How well do first-principles methods describe Rb2PdH4 (P42/mnm)?

Volume. Measurements give 20.60 Å³/atom (diffraction). Calculations give 21.48 Å³/atom with HSE06, 20.4 Å³/atom with optB86b-vdW, 21.3 Å³/atom with MACE-MPA-0 (machine-learned potential), 21.95 Å³/atom with mBEEF, 21.05 Å³/atom with r2SCAN, 20.39 Å³/atom with PET-OMAD-S (machine-learned potential), 20.38 Å³/atom with r2SCAN+D3(BJ), 22.99 Å³/atom with BLYP, 20.42 Å³/atom with PBEsol, 21.85 Å³/atom with PBE and 21.69 Å³/atom with SevenNet-l3i5 (machine-learned potential).

Lattice constant a. Measurements give 5.827 Å. Calculations give 5.863 Å with r2SCAN and 5.891 Å with HSE06.

Lattice constant c. Experiment gives 8.495 Å. Calculations give 8.674 Å with HSE06 and 8.557 Å with r2SCAN.